With DFT (PBEsol), we obtain for γ-Si3N4 (biaxially strained by +1.6% in the (001) plane) an average in-plane stress (tensile positive) of 8.846 GPa. Calculations on Ti2N2O in Cmc21 with MACE-MPA-0 (machine-learned potential) yield an arithmetic mean of the Voigt and Reuss shear moduli of 25.73 GPa, a VRH Young's modulus of 68.73 GPa, a Poisson's ratio (Hill) of 0.336, a longitudinal wave velocity of the polycrystalline aggregate of 6.145 km s⁻¹, a S-wave velocity of the polycrystalline material of 3.057 km s⁻¹ and a θ_D from elastic constants of 398.3 K. With DFT (PBEsol), we obtain for Mg4SnGeSi2O12 in P1 (+1% biaxial strain in the (100) plane) a strain energy per atom of 0.896 meV/atom and an average in-plane stress (tensile positive) of 1.469 GPa. Calculations on RuCuAl2 in P4/mmm (biaxially strained by -1% in the (100) plane) with PET-OMat-S (machine-learned potential) (remark: without LO-TO splitting) yield an ω_max(Γ) of 424 cm-1. Calculations on LiSr2Ge3 in Pnnm (uniaxial [010] strain of -3%, laterally clamped) with DFT (PBE) yield a N(E) within ~0.4 eV of E_F of 0.237 states/eV per atom. Calculations on KAlF4 in I-4m2 with PET-MAD-S 1.6 (machine-learned potential) yield a volume of 15.3 Å³/atom. In experiments on KAlF4 (P4/mbm), the volume is 13.06 Å³/atom (diffraction). Calculations on Ca2TiFeO6 in P4/mmm with DFT (PBE) yield a net magnetization of 0.33 μB/atom. With GW (G₀W₀@PBE), we obtain for ordered Cd0.75Zn0.25S in P-43m (P = 6 GPa) a calculated VBM–CBM gap of 2.38 eV. Calculations on 4H-Au in P63/mmc with EAM (force field) yield a volume of 17.0 Å³/atom. In experiments on Au (Fm-3m), the volume is 16.88 Å³/atom (293 K, diffraction). With DFT (PBEsol), we obtain for TiWO5 in I4mm (on the lattice of HfWO5) (remark: doubtful) a directionally averaged hole effective mass (harmonic mean) of 1.482 m0. Calculations on InScZnO4 in R3m (+1% uniaxial strain along [11-20]) with DFT-LDA yield a volume of 12.3 Å³/atom. Calculations on PbSb2O6-type SrSb2O6 with HSE06@PBE yield a calculated VBM–CBM gap of 4.46 eV. Measurements on SrSb2O6 (P-31m) find a band gap of 5.0 eV (powder, optical). Calculations on Li2PdH4 in I4/mmm with r2SCAN meta-GGA yield a ΔE_f of -0.36 eV/atom. Calculations on TiWSi4 in Cmmm with DFT (PBEsol) yield a volume of 13.6 Å³/atom. With r2SCAN meta-GGA, we obtain for RbVCrO6 in Imma (remark: doubtful: it includes the strain energy of another functional's geometry) a ΔE_f of -1.99 eV/atom. With DFT-LDA, we obtain for Fe2Ni in P-3m1 (remark: doubtful) a volume of 9.8 Å³/atom. With DFT (PBEsol), we obtain for Co3Ir2Si10 in C2/m an average Ir-site bond length (8 nearest neighbors) of 2.447 angstrom. Calculations on SnReTe4 in P-6m2 (P = 3 GPa) with DFT (PBE) (remark: doubtful) yield a N(E_F) of 0.708 states/eV per atom. With DFT (PBEsol), we obtain for HfTiMoN3 in I4mm a ΔE_f of -1.42 eV/atom. Calculations on ordered Cd0.75Hg0.25Se0.75Te0.25 in P3m1 with Stillinger-Weber (force field) (remark: without LO-TO splitting) yield an ω_max(Γ) of 253 cm-1. With PET-OMat-S+D3(BJ) (machine-learned potential), we obtain for a free-standing 2D crystal of PbZnSe2 (under an in-plane biaxial strain of +3%) a strain energy per atom of 14.03 meV/atom and a mean in-plane stress (σ_xx + σ_yy)/2 (negative in compression) of 2.030 N/m. With DFT (PBE), we obtain for MnPdCo2 in P4mm an a-axis lattice constant of 2.789 angstrom, a lattice parameter c of 13.10 angstrom, a density of 9.105 g/cc, an average nearest-neighbor distance ⟨d_NN⟩ of 2.518 angstrom, a smallest first-neighbour distance of cobalt of 2.412 angstrom and a distance from Co to its farthest first-shell neighbor of 2.925 angstrom. Calculations on In2GaAs3 in P3m1 with MACE-MPA-0 (machine-learned potential) yield a C44 of 19.61 GPa, a Poisson's ratio (Hill) of 0.316, an empirically predicted hardness H_V of 3.335 GPa, a longitudinal wave velocity of the polycrystalline aggregate of 3.968 km s⁻¹, a S-wave velocity of the polycrystalline material of 2.057 km s⁻¹ and a θ_D from elastic constants of 226.3 K. With CHGNet 0.3.0 (machine-learned potential), we obtain for Ge in P43212 (+2.4% uniaxial strain along [110]) (remark: doubtful: it relaxed to a cell whose proportions differ from the given one's by over 8%) a strain energy per atom of 0.511 meV/atom and a uniaxial tensile stress (negative in compression) of 0.371 GPa. Calculations on Sn3Zn3As4 in P-42m (P = 2 GPa) with DFT (PBE) yield an a-axis lattice constant of 6.370 angstrom, a lattice parameter c of 6.296 angstrom, a density of 5.537 g/cc, an average nearest-neighbor distance ⟨d_NN⟩ of 2.677 angstrom, a smallest first-neighbour distance of zinc of 2.558 angstrom and a distance from Zn to its farthest first-shell neighbor of 2.602 angstrom. Calculations on HfMoNb2N4 in Pmm2 with DFT (PBEsol) yield a N(E) within ~0.2 eV of E_F of 0.185 states/eV per atom. Calculations on AuIn4 in Ccce with DFT (PBE) yield a N(E) within ~0.2 eV of E_F of 0.376 states/eV per atom. Calculations on KPb2Br5 in I4/mcm with DFT (PBEsol) (remark: doubtful: it includes the strain energy of another functional's geometry) yield a ΔE_f of -1.26 eV/atom. With PET-OMAD-S+D3(BJ) (machine-learned potential), we obtain for BiSbSeTe2 in C2/m (remark: without LO-TO splitting) an ω_max(Γ) of 163 cm-1. With rev-vdW-DF2, we obtain for a free-standing 2D crystal of GeSb2Se4 (under an in-plane biaxial strain of -0.8%) (remark: doubtful) an E_vac − E_VBM of 5.00 eV. With DFT (PBEsol), we obtain for half-Heusler MgCuSn a N(E) within ~0.2 eV of E_F of 0.334 states/eV per atom and a ⟨v_F⟩ of 10.32 10⁵ m/s. Calculations on ordered PdNi3Ge0.5Si1.5 in Pm with SevenNet-l3i5 (machine-learned potential) yield a ΔE_f of -0.51 eV/atom.